Ba<sub>2</sub>MoN<sub>3</sub> in No. 64 / r2SCAN / volume: 19.7 Å³/atom
NiGa<sub>3</sub>O<sub>3</sub> in No. 12 / r2SCAN / volume: 11.2 Å³/atom
Lu<sub>2</sub>NiO<sub>5</sub> in No. 12 / r²SCAN+U / volume: 11.8 Å³/atom
ReIr in No. 51 / r2SCAN / volume: 14.3 Å³/atom
TlCu<sub>2</sub>AsS<sub>4</sub> in No. 121 / r²SCAN+rVV10 / volume: 20.7 Å³/atom
Cs<sub>2</sub>Mg<sub>3</sub>H<sub>8</sub> in No. 12 / r2SCAN / volume: 16.8 Å³/atom
Fe2CuAl2 in I4/mmm / r2SCAN / volume: 12.6 Å³/atom
Mo<sub>3</sub>O<sub>5</sub> in No. 14 / r²SCAN+U / volume: 11.8 Å³/atom
Y<sub>2</sub>PtP<sub>2</sub>S in No. 8 / r²SCAN+rVV10 / volume: 19.9 Å³/atom
Sr<sub>3</sub>VO<sub>5</sub> in No. 12 / r²SCAN+U / volume: 14.3 Å³/atom
Cs3RbPb2Sn2 in Cc / r²SCAN+rVV10 / volume: 46.9 Å³/atom
Sc<sub>2</sub>Ge<sub>2</sub>Te<sub>5</sub> in No. 8 / r²SCAN+rVV10 / volume: 28.6 Å³/atom
CuSi2 in Cmcm / r2SCAN / volume: 15.8 Å³/atom
HfTiMn<sub>3</sub>SiH<sub>3</sub> in No. 160 / PBEsol / volume: 9.6 Å³/atom
SrCe<sub>2</sub>Se<sub>4</sub> in No. 122 / r2SCAN / volume: 27.0 Å³/atom
CaFeCuAs<sub>2</sub> in No. 156 / r2SCAN / volume: 19.5 Å³/atom
BiAuTeSe in No. 8 / r²SCAN+rVV10 / volume: 26.3 Å³/atom
TcAg<sub>2</sub>Zn in No. 164 / r2SCAN / volume: 15.6 Å³/atom
CoF3 in C2/c / HSE06 / volume: 13.0 Å³/atom; vs experimental value: CoF3 (R-3c): volume = 12.09 Å³/atom (diffraction)
Zn<sub>9</sub>Be<sub>2</sub>Mn<sub>2</sub>As<sub>2</sub>Te<sub>10</sub> in No. 115 / r²SCAN+rVV10 / volume: 25.5 Å³/atom
TiRu<sub>2</sub>P<sub>3</sub> in No. 166 / r²SCAN+rVV10 / volume: 14.6 Å³/atom
Ti<sub>2</sub>PN in No. 57 / r²SCAN+rVV10 / volume: 12.8 Å³/atom
ZrMo<sub>2</sub>O<sub>7</sub> in No. 14 / r²SCAN+rVV10 / volume: 11.7 Å³/atom
Sr<sub>3</sub>V<sub>2</sub>MoGe<sub>3</sub> in No. 59 / r2SCAN / volume: 23.9 Å³/atom
NiSb2Te5 in P-1 / r²SCAN+rVV10 / volume: 30.0 Å³/atom
CaScCF in P63mc / r2SCAN / volume: 16.1 Å³/atom
Sr3Nb2As4 in Pnma / r2SCAN / volume: 27.7 Å³/atom
Ru5B2 in P63/mmc / r2SCAN / volume: 11.6 Å³/atom
TiVO<sub>4</sub> in No. 12 / r²SCAN+U / volume: 10.2 Å³/atom
CaBeSi in P4/nmm / r2SCAN / volume: 18.2 Å³/atom
CBi in No. 164, ISPIN = 1 / r²SCAN+rVV10 / volume: 23.4 Å³/atom
Cs<sub>2</sub>ZnSb<sub>2</sub>Te<sub>5</sub> in No. 62 / HSEsol / volume: 37.2 Å³/atom